First-principles data

[PBEsol] ZrGe2Si3N8 in Pm: formation energy = -0.8 eV/atom
[PBEsol] perovskite lanthanum rhodium oxide, Sr substituting for La, with 25% strontium: calculated widest gap near the Fermi level = 0.480 eV, calculated gap between filled and empty levels = 0.000 eV; vs experimental value: undoped LaRhO3 (Pnma): band gap = 1.35 eV
[PET-MAD-S 1.6+D3(BJ) (machine-learned potential)] orthorhombic lanthanum lutetium oxide(100) slab, d_slab = 5.9 Å: surface energy = 1.4 J/m2
[PBE] ScInSb2Te6, 2D form (remark: doubtful): ionization energy = 4.8 eV
[PBE] tungsten mononitride (WN) in P63mc, (10-10) surface, d_slab = 7.6 Å: mean distance to the nearest neighbour = 1.986 Å, distance between the film's outermost nuclei = 5.979 Å, shortest distance between two atoms = 1.929 Å
[HSE06+D3(BJ)] LaSO(110) slab in Cmce, d_slab = 8.0 Å: electron affinity = 1.4 eV
[LDA] lithium metaniobate (LiNbO3), thin film exposing the (0001) face, ≈9 Å thick, Li → Na substitution at the outermost Li sites: calculated smallest direct gap = 4.019 eV
[PBEsol] YTi2S4I(101) slab in P4/mmm, d_slab = 4.1 Å: density of states within about 0.2 eV of the Fermi level = 0.821 states/eV per atom
[r2SCAN] Nb5CN4 in I4/m, neutral missing Nb atom (next to 1 C and 5 N), 30 atoms/cell: density of states within about 0.4 eV of the Fermi level = 0.331 states/eV per atom
[HSE06@PBE] Ga4PAs3(010) slab in Cm, d_slab = 10.1 Å: calculated band gap = 1.5 eV; vs experimental value: Ga4PAs3 (alloy, F-43m): band gap = 1.72 eV (film, photoluminescence)
[PBEsol] Sr2CdSi2O7 in P-421m: calculated band gap = 3.4 eV
[LDA] GaAl(100) slab in C2/m, d_slab = 18.9 Å (remark: doubtful: the k-mesh, or the interpolation on it, may be too coarse): density of states within about 0.2 eV of the Fermi level = 0.374 states/eV per atom
[vdW-DF-C09] 3R-gallium monoselenide, neutral missing Ga atom (site 1 of 2), 28-atom supercell, Ga-rich conditions (remark: doubtful: it includes the strain energy of another functional's geometry): formation energy = 2.4 eV
[HSE06@PBE] HgZnSiSe4 in I-4, Ge substituting for Si, 1 in every 5 substituted: calculated widest gap near the Fermi level = 1.818 eV, calculated gap between filled and empty levels = 1.818 eV
[r2SCAN] Ru3Pt in Imm2, (100) surface, 8.1 Å film: density of states within about 0.2 eV of the Fermi level = 1.377 states/eV per atom
[PBEsol] Cd2Zn2SiGeS8 in C2/m, Sb substituting for Ge, 1 in every 4 substituted (remark: doubtful: it includes the strain energy of another functional's geometry): substitution energy = 0.3 eV
[PBE] GdCuAs2(100) slab in P4/nmm, d_slab = 5.9 Å (remark: doubtful): density of states within about 0.2 eV of the Fermi level = 0.545 states/eV per atom, spin polarisation near the Fermi level = -2.19 %
[LAK] ZrTiNi8As4 in Cmmm (remark: doubtful: it includes the strain energy of another functional's geometry): formation energy = -0.4 eV/atom
[rev-vdW-DF2] W3MoS8 in Pmm2, neutral S on the W site (site 2 of 3), relative to the pure elements, supercell of 24 atoms (remark: doubtful: it includes the strain energy of another functional's geometry): formation energy = 6.0 eV
[PBEsol] titanium(III) phosphide (TiP) in P63/mmc, (11-20) surface, d_slab = 5.2 Å: mean distance to the nearest neighbour = 2.353 Å, distance between the film's outermost nuclei = 3.866 Å, shortest distance between two atoms = 2.304 Å
[PBEsol] MoSi3C4 in P3m1, neutral interstitial Cu, 32 atoms/cell: largest shift of a host atom = 0.181 Å
[PBE+D3(BJ)] NbWS3Se in P3m1, neutral interstitial H, 24 atoms/cell: largest shift of a host atom = 0.040 Å
[rigid-ion Morse (force field)] Ba4SiGe3O12 in P1: volume = 17 Å³/atom
[PBE] Cd2Zn2S3Te in Pmm2, neutral missing Zn atom (next to 2 S and 2 Te), 32 atoms/cell: mean outward shift of the defect site's first shell of neighbours = -0.100 Å, largest shift of a host atom = 0.273 Å